Q: What does r²SCAN give for orthorhombic Ga₈Y₃ in Immm, No. 71 (using the Ca₃Ga₈ cell parameters)?
A: The density of states within about 0.4 eV of the Fermi level is 0.290 states/eV per atom.

Q: What does MACE-MPA-0 (machine-learned potential) give for orthorhombic ordered Si₀.₁₂₅Ge₀.₈₇₅ in Pmm2, No. 25 (under +2.25% shear between [100] and [010]) (remark: without LO-TO splitting)?
A: The top optical phonon is 346 cm-1.

Task: estimate the r²SCAN+D3(BJ) result for tetragonal MgSnO₂ in P4mm, No. 99.
Answer: volume 17.2 Å³/atom

Task: estimate the PBE result for rock-salt InN in Fm-3m.
Answer: volume 13.0 Å³/atom
Measurements on InN (P63mc) find a volume of 15.39 Å³/atom (diffraction).

Q: What does vdW-DF give for trigonal NbZr₂CN₂ in P3̄m1, No. 164?
A: The density of states within about 0.2 eV of the Fermi level is 0.332 states/eV per atom.

Task: estimate the PBEsol result for tetragonal NiLaBN in P4/nmm, No. 129 (under biaxial strain of +0.8% in the (110) plane).
Answer: lattice constant a 3.709 Å, lattice constant c 7.428 Å, density 7.230 g/cm³, mean distance to the nearest neighbour 1.888 Å, shortest distance from Ni to its first shell of neighbours 2.132 Å and longest distance from Ni to its first shell of neighbours 2.132 Å
As measured, unstrained NiLaBN (tetragonal, P4/nmm) has a = 3.727 Å.

Q: What does PBEsol give for monoclinic ordered PbS₀.₅Te₀.₅ in C2/m, No. 12?
A: The shortest distance from S to its first shell of neighbours is 2.898 Å and the longest distance from S to its first shell of neighbours is 3.102 Å.

Q: What does PBE give for B2 W₀.₅Mo₀.₅ (remark: doubtful)?
A: The mean Fermi velocity is 5.724 10⁵ m/s.